DFT results

Within PBE+D3, anatase-type SnO$_{2}$ (space group I4$_{1}$/amd) (under biaxial strain of -1.2% in the (001) plane) is found to have an orientationally averaged effective hole mass (harmonic average) of 4.803 m_e.
CuAu-ordered GaInSb$_{2}$ (at p = 1.5 GPa) was studied in PET-MAD-S 1.6+D3(BJ) (machine-learned potential), where its volume per atom equals 30.4 Å³ per atom.
Within WC, In$_{2}$GaAlO$_{6}$ (space group R3) (under biaxial strain of +1.6% in the (0001) plane) (remark: doubtful) is found to have an orientationally averaged effective hole mass (harmonic average) of 2.113 m_e.
Within PBE, AuInO$_{3}$ (space group C2/c) (under biaxial strain of -3% in the (010) plane) is found to have a volume per atom of 13.6 Å³ per atom.
Within PBE, Mo$_{3}$Cr$_{2}$FeB (space group Fd$\bar{3}$m) is found to have a total magnetic moment per atom of 0.30 Bohr magnetons per atom.
VW (space group I4$_{1}$/amd) (under biaxial strain of -3% in the (001) plane) was studied in PBEsol, where its electronic density of states near the Fermi level (within about 0.2 eV) equals 0.809 states/eV per atom, its strain-induced change in total energy equals 33.35 meV per atom and its direction-averaged in-plane stress σ$_{ip}$ (positive for tension) equals -13.47 GPa.
Within r²SCANh, MgMnSe$_{2}$ (space group P$\bar{4}$m2) (at p = 1 GPa) is found to have a total magnetic moment per atom of 0.00 Bohr magnetons per atom.
Within PBE, orthorhombic BaTiO$_{3}$ (+2% uniaxial deformation along [010]) is found to have a lowest zone-centre optic mode frequency (negative when imaginary) of 131.8 cm-1, a direction-averaged optical dielectric constant of 5.377 and a mean long-wavelength refractive index of 2.319. When unstrained BaTiO3 (P4mm) is measured, the electronic permittivity is 5.76 (square of refractive index). When unstrained BaTiO3 (orthorhombic, Amm2) is measured, the refractive index is 2.395 (at 589 nm, least principal value).
Sn$_{5}$MgO$_{6}$ (space group Pm) was studied in PBE+D3(BJ), where its average electron effective mass equals 0.39 m_e.
Within PET-OMat-S (machine-learned potential), Sn$_{3}$CGe$_{2}$ (space group I$\bar{4}$m2) is found to have an isotropic shear modulus μ (Hill approximation) of 31.32 GPa, a polycrystalline Young's modulus (Hill) of 79.62 GPa, a c$_{11}$ of 101.5 GPa, a c$_{12}$ of 32.79 GPa, a c$_{13}$ of 42.78 GPa and a c$_{33}$ of 82.24 GPa.
Al$_{8}$P$_{7}$N (space group R3m) was studied in r2SCAN, where its calculated VBM–CBM gap equals 1.14 eV.
Within rigid-ion Morse (force field), MgZnO$_{2}$ (space group Pmn2$_{1}$) (-1% uniaxial deformation along [010]) is found to have a volume per atom of 11.8 Å³ per atom.
Al$_{5}$P$_{3}$As$_{2}$ (space group R3m) was studied in r2SCAN, where its average electron effective mass equals 0.33 m_e.
Within EAM (force field), CoAgCuPd (space group P3m1) (+0.8% biaxial strain in the (0001) plane) is found to have a volume per atom of 15.7 Å³ per atom.
Within PBE+D3(BJ), YI3 (space group P-31m) (on the lattice of BiI3) is found to have an average nearest-neighbour interatomic distance of 3.025 Å and an Y-site bond length averaged over the 6 nearest neighbours of 3.025 Å.
Within r²SCAN+rVV10, Se (space group P3$_{1}$21) (remark: doubtful: it relaxed to a cell whose proportions differ from the given one's by over 8%) is found to have a c$_{13}$ of 21.75 GPa, a c$_{33}$ of 90.50 GPa, a c$_{44}$ of 23.16 GPa, a Poisson's ratio (Voigt–Reuss–Hill average) of 0.269, a polycrystalline longitudinal sound velocity of 2.731 km/s and a transverse wave speed c$_{T}$ in a polycrystalline solid of 1.536 km/s. Experiment gives it a C13 of 26.2 GPa (hexagonal, single crystal, 300 K), a C33 of 83.6 GPa (at room temperature, on a single crystal), a C44 of 14.9 GPa (hexagonal, single crystal, 300 K), a Poisson's ratio of 0.27 (from measured elastic constants, ultrasonic) and a longitudinal speed of sound of 3350 m/s (293 K). Experiment gives Se (amorphous) a transverse speed of sound of 0.96 km/s (290 K).
ZnSe was studied in PBE+D4, where its volume per atom equals 22.7 Å³ per atom. Measurements on it find a volume of 22.76 Å³/atom (diffraction).
Within PBE+D3(BJ), Al4Se3S (space group P3m1) (-1.5% biaxial strain in the (0001) plane) is found to have a lattice constant a of 3.629 Å, a lattice constant c of 16.25 Å, a crystallographic density D$_{x}$ of 3.378 g cm⁻³, an average nearest-neighbour interatomic distance of 2.402 Å, a shortest Al–neighbor distance in the first coordination shell of 2.335 Å and a maximum first-shell Al–neighbour separation r$_{max}$ of 2.568 Å.
An atomically thin sheet of WS$_{2}$ (uniaxial strain of +1% parallel to the shortest primitive vector, no Poisson relaxation) was studied in r2SCAN (remark: without LO-TO splitting), where its highest-frequency Γ mode without LO–TO splitting equals 434 cm-1.
Within PBEsol, Ni$_{8}$CO (space group P4/mmm) (+1% uniaxial deformation along [001]) is found to have a volume per atom of 10.2 Å³ per atom.
Within r2SCAN, GaAlN2 (space group P3m1) (remark: without LO-TO splitting) is found to have a highest-frequency Γ mode without LO–TO splitting of 723 cm-1.
CdSn$_{3}$O$_{4}$ (space group P4mm) was studied in rev-vdW-DF2, where its average electron effective mass equals 0.94 m_e.
Within PET-MAD-S 1.6 (machine-learned potential), Cs$_{2}$SiF$_{6}$ (space group Fm$\bar{3}$m) (-1% uniaxial deformation along [111]) is found to have a volume per atom of 19.4 Å³ per atom. In the lab, unstrained Cs2SiF6 (Fm-3m) shows a volume of 19.52 Å³/atom (diffraction).
Within LDA, GaInAsBi (space group P3m1) is found to have a lattice constant a of 4.321 Å, a lattice constant c of 7.123 Å, a crystallographic density D$_{x}$ of 6.755 g cm⁻³, an average nearest-neighbour interatomic distance of 2.555 Å, a shortest In–neighbor distance in the first coordination shell of 2.633 Å and a maximum first-shell In–neighbour separation r$_{max}$ of 2.865 Å.
Within PBE, PbGe$_{7}$ (space group Pmm2) is found to have an electronic density of states near the Fermi level (within about 0.2 eV) of 0.091 states/eV per atom.
Within PBE, In$_{2}$As$_{2}$AlP$_{5}$ (space group R3m) is found to have a calculated VBM–CBM gap of 0.00 eV.
Within GFN1-xTB (tight binding), SnGe$_{2}$ (space group C2/m) (under biaxial strain of +1% in the (001) plane) is found to have a volume per atom of 26.9 Å³ per atom.
Within WC, luzonite AlGa$_{3}$As$_{4}$ is found to have a volume per atom of 23.0 Å³ per atom.
HfTi$_{6}$C$_{7}$ (space group R$\bar{3}$m) (under biaxial strain of -3% in the (0001) plane) was studied in PBE, where its volume per atom equals 10.1 Å³ per atom.
Within EAM (force field), Fe$_{2}$Ni$_{5}$ (space group R$\bar{3}$m) is found to have a bulk modulus K of 186 GPa.
Within PBEsol+D3, Ga$_{2}$Al$_{3}$Sb$_{5}$ (space group Cm) is found to have an orientationally averaged effective hole mass (harmonic average) of 0.095 m_e.
α-Sn (space group Fd-3m) was studied in GFN1-xTB (tight binding) (remark: without LO-TO splitting), where its highest-frequency Γ mode without LO–TO splitting equals 214 cm-1. In experiments on Sn (alpha-Sn, diamond structure, Fd-3m), the highest zone-centre phonon is 197 cm⁻¹ (film, Raman spectroscopy).